First-principles data

With r2SCAN+D3(BJ), we obtain for a sheet of AlIn3Se4 (space group P1) (4 layers) (remark: doubtful) an ionization potential (IP) of 5.6 eV. Calculations on Nb6CN2 (space group P-31m) with PET-OMat-S (machine-learned potential) yield a compression modulus of 232 GPa. Calculations on AlPb5S2Se2Te2 (space group Cm) (close pair) with r²SCAN yield a d_min(Al–Al) of 3.235 Å. With GGA-PBE, we obtain for the (010) Au4MnSc surface (space group C2/m) (3.6 Å film) a surface formation energy of 1.2 J m-2. Calculations on the (111) surface of purple plague (AuAl2) (space group Fm-3m) (3.5 Å film) with WC yield a computed Eg of 0.0 eV. In experiments on bulk AuAl2 (Fm-3m), the band gap is 0 eV (a metal, no gap). Calculations on the (010) surface of In2Ga2AlAs5 (space group Cm) (4.1 Å film) with SevenNet-l3i5 (machine-learned potential) yield a surface formation energy of 0.4 J m-2. With LDA, we obtain for the (11-20) HgGeSb2 surface (space group R3m) (9.0 Å film) a surface formation energy of 0.4 J m-2. With r²SCAN, we obtain for Sb substituting for S (site 2 of 3) in Cd8S7Se (space group Cmmm) (1 in 14) a lattice parameter along the a axis of 7.822 Å, a b-axis lattice constant of 22.18 Å, a c-axis length of 3.903 Å, a doped-site bond distance d_avg, averaged over the 6 nearest neighbours of 2.871 Å and an atomic volume change ΔΩ/Ω0 of 2.291 %. With GGA-PBEsol, we obtain for the (110) NiPtGeSi surface (space group P4mm) (7.0 Å film) a work function φ of 4.8 eV. Calculations on the (100) surface of HfO2 (space group P42/nmc) (7.1 Å film) with GGA-PBE yield a computed min. direct gap of 3.836 eV. In experiments on bulk HfO2 (monoclinic, P21/c), the smallest direct gap is 5.61 eV (powder, 300 K, diffuse reflectance). With HSE, we obtain for the (11-20) GaInPAs surface (space group R3m) (8.1 Å film) a computed Eg of 1.8 eV. With LDA, we obtain for the (001) AlSc2N3 surface (space group I4/mmm) (6.5 Å film) (remark: doubtful: it includes the strain energy of another functional's geometry) a surface formation energy of 1.3 J m-2.